DFT results

Crystal  Symmetry  System  lab value  Method  Average volume per atom [Å³ per atom]
rhombohedral intermetallic Hf<sub>2</sub>Mn<sub>3</sub>Fe  R-3m, rhombohedral  uniaxial strain ε = +2% along [0001]  -  DFT (PBEsol)  13.6
monoclinic intermetallic Nb<sub>4</sub>PdIn  P2/m, monoclinic  -  -  HSEsol+SOC  17.3
orthorhombic ordered Mg<sub>0.8</sub>Zn<sub>0.2</sub>O  Immm, orthorhombic  under biaxial strain of -1% in the (010) plane  -  r2SCAN meta-GGA  9.2
hexagonal Sc<sub>3</sub>CoAl<sub>3</sub>Ge<sub>2</sub> (scandium cobalt aluminum germanide)  P-62m, hexagonal  -  -  DFT (PBEsol)  16.5
CdMg2S2Se  R3m  -  -  DFT (PBEsol)  24.4
cubic ZnTe (zinc telluride)  F-43m, cubic  -  volume = 28.22 Å³/atom (diffraction)  r2SCAN meta-GGA  28.6
tetragonal ZrGeO<sub>4</sub>  I4<sub>1</sub>md, tetragonal  -  ZrGeO4 (I41/a): volume = 10.41 Å³/atom (diffraction)  HSE06 hybrid DFT  11.1
hexagonal YSeF  P6<sub>3</sub>mc, hexagonal  -  YSeF (Pnma): volume = 21.28 Å³/atom (diffraction)  r2SCAN meta-GGA  20.9